Computed values

| Formula | Symmetry | System | Method | Remark | Result | measured |
|---|---|---|---|---|---|---|
| Al4As3Sb | Cm | Cd substituting for Al (site 4 of 4), under +1.2% of biaxial strain in the (10-10) plane (on the ordered crystal's own axes), 1 in 16 | PBE | - | computed widest gap near the Fermi level 0.675 eV; computed gap between filled and empty levels 0.000 eV | - |
| SnSiO4 | No. 20 | phosphorus at the oxygen position (site 1 of 2), 1 in 16 | HSE06 | - | computed widest gap near the Fermi level 2.723 eV; computed gap between filled and empty levels 2.723 eV; net spin moment of the cell 1 μB; largest spin moment on one atom 0.390 μB | - |
| Ge2CO2 | No. 119 | neutral oxygen-site vacancy, under -0.5% of biaxial strain in the (001) plane (on the ordered crystal's own axes), 25-atom cell | HSE06 | - | computed widest gap near the Fermi level 2.172 eV; computed gap between filled and empty levels 2.172 eV | - |
| InGa2Al3N6 | No. 8 | neutral indium on the gallium site (site 2 of 2), 36-atom cell | HSE06@PBE | - | computed widest gap near the Fermi level 3.129 eV; computed gap between filled and empty levels 3.129 eV | - |
| hexagonal Y2O3 | No. 164 | neutral hydrogen interstitial, 30-atom cell | HSE06 | - | computed widest gap near the Fermi level 4.898 eV; computed gap between filled and empty levels 0.000 eV; net spin moment of the cell 1 μB; largest spin moment on one atom 0.197 μB | undoped Y2O3 (Ia-3): band gap = 5.6 eV (approximate value) |
| AgHgAsS3 | No. 9 | phosphorus at the sulfur position (next to 2 Ag, 1 As and 1 Hg), 5.56% P | PBEsol | - | computed widest gap near the Fermi level 0.897 eV; computed gap between filled and empty levels 0.000 eV | undoped AgHgAsS3 (Cc): optical gap = 1.9 eV (at an unstated temperature) |
| W2MoS6 | Cm | neutral W vacancy (site 1 of 2), 27-atom cell | PBE+D3(BJ) | doubtful: the moment doesn't fit the electron count, so bands are partly filled on this k-mesh | computed widest gap near the Fermi level 0.522 eV; computed gap between filled and empty levels 0.000 eV | - |
| Sn3Ge2SiN8 | Pm | neutral N vacancy (site 2 of 8), 28-atom cell | MS2 | - | computed widest gap near the Fermi level 0.762 eV; computed gap between filled and empty levels 0.000 eV | - |
| Li4Cl3Br | No. 65 | sulfur at the chlorine position (site 2 of 2), 1 in 12 | HSE06@PBE | - | computed widest gap near the Fermi level 4.521 eV; computed gap between filled and empty levels 1.676 eV; net spin moment of the cell 1 μB; largest spin moment on one atom 0.381 μB | - |
| Ge2Si5 | C2/m | - | rSCAN | - | computed widest gap near the Fermi level 0.754 eV; computed gap between filled and empty levels 0.754 eV | - |
| MgHgI4 | No. 11 | neutral magnesium-site vacancy, 24-atom cell | HSE06@PBE | - | computed widest gap near the Fermi level 2.342 eV; computed gap between filled and empty levels 2.342 eV | - |
| defect chalcopyrite CdGa2S4 | No. 82 | bromine at the sulfur position, 1 in 20 | AM05 | - | computed widest gap near the Fermi level 2.126 eV; computed gap between filled and empty levels 0.000 eV | undoped CdGa2S4 (I-4): band gap = 3.44 eV (298 K, direct; nature of gap disputed, absorption) |
| Al6P5N | No. 157 | neutral aluminum-site vacancy (site 1 of 3), 36-atom cell | r²SCAN | doubtful: the moment doesn't fit the electron count, so bands are partly filled on this k-mesh | computed widest gap near the Fermi level 1.009 eV; computed gap between filled and empty levels 0.000 eV | - |
| cubic BN | - | neutral nitrogen-site vacancy, 32-atom cell | HSE06 | - | computed widest gap near the Fermi level 4.029 eV; computed gap between filled and empty levels 0.000 eV; net spin moment of the cell 1 μB; largest spin moment on one atom 0.065 μB | undoped BN (zincblende, F-43m): band gap = 6.4 eV (300 K) |
| CO2 | No. 46 | phosphorus at the oxygen position (site 2 of 3), 4.17% P | PBEsol | - | computed widest gap near the Fermi level 3.018 eV; computed gap between filled and empty levels 1.294 eV | - |
| MgSiO3 | No. 12 | - | revPBE+D3(BJ) | - | computed widest gap near the Fermi level 4.628 eV; computed gap between filled and empty levels 4.628 eV | MgSiO3 (enstatite, Pbca): band gap = 8.8 eV (300 K, normal-incidence specular reflectance) |